* tetragonal Sr2AlNbO6 (strontium aluminum niobium oxide) (I4/m, tetragonal), As incorporated on the O sublattice (site 1 of 2), site fraction 1/24: HSE06 hybrid DFT calculated largest energy gap near the Fermi level 1.646 eV, calculated gap between the highest occupied and lowest unoccupied levels 0.816 eV, net spin magnetisation per cell 1 Bohr magnetons, highest spin magnetic moment among all atomic sites 0.366 Bohr magnetons
* monoclinic CdI3 (cadmium iodide) (C2, monoclinic): DD-r2SCANH calculated largest energy gap near the Fermi level 3.596 eV, calculated gap between the highest occupied and lowest unoccupied levels 3.596 eV
* tetragonal ordered Ge0.375Si0.625 (P-4m2, tetragonal), P incorporated on the Si sublattice (next to 2 Ge and 2 Si), site fraction 1/20: r2SCAN meta-GGA calculated largest energy gap near the Fermi level 0.448 eV, calculated gap between the highest occupied and lowest unoccupied levels 0.000 eV
* monoclinic CdGePAs (C2, monoclinic), In incorporated on the Ge sublattice, site fraction 1/10: HSE06 hybrid DFT calculated largest energy gap near the Fermi level 0.951 eV, calculated gap between the highest occupied and lowest unoccupied levels 0.000 eV
* monoclinic AgBiW2O8 (silver bismuth tungsten oxide) (C2/m, monoclinic), neutral native O interstitial, 24-atom simulation cell: DFT (PBEsol) calculated largest energy gap near the Fermi level 2.374 eV, calculated gap between the highest occupied and lowest unoccupied levels 2.374 eV
* monoclinic Na2GeS3 (P21/c, monoclinic): r2SCAN+rVV10 calculated largest energy gap near the Fermi level 3.010 eV, calculated gap between the highest occupied and lowest unoccupied levels 3.010 eV
* tetradymite (Bi2Te2S), Se incorporated on the Te sublattice, site fraction 1/14: HSE06+D3(BJ) calculated largest energy gap near the Fermi level 0.550 eV, calculated gap between the highest occupied and lowest unoccupied levels 0.550 eV [experiment: undoped Bi2Te2S (R-3m): band gap 0.22 eV (polycrystal, from the Seebeck coefficient against temperature)]
* monoclinic Ag4CdGe2S7 (Cc, monoclinic), Se incorporated on the S sublattice (site 2 of 7), site fraction 1/14: DFT (PBEsol) calculated largest energy gap near the Fermi level 0.513 eV, calculated gap between the highest occupied and lowest unoccupied levels 0.513 eV
* LiCaCl3 (R3c): r2SCAN+rVV10 calculated largest energy gap near the Fermi level 6.532 eV, calculated gap between the highest occupied and lowest unoccupied levels 6.532 eV
* rhombohedral LaGaO3 (R-3c): DD-RSH-CAM calculated largest energy gap near the Fermi level 6.748 eV, calculated gap between the highest occupied and lowest unoccupied levels 6.748 eV [experiment: LaGaO3 (orthorhombic perovskite, Pnma): band gap 4.4 eV]
* orthorhombic Pb2CdSe2Te (Immm, orthorhombic), neutral Se on the Cd site, 30-atom simulation cell: HSE06 hybrid DFT calculated largest energy gap near the Fermi level 0.379 eV, calculated gap between the highest occupied and lowest unoccupied levels 0.379 eV
* monoclinic Pb7S2Se2Te3 (C2/m, monoclinic): N12 calculated largest energy gap near the Fermi level 0.596 eV, calculated gap between the highest occupied and lowest unoccupied levels 0.596 eV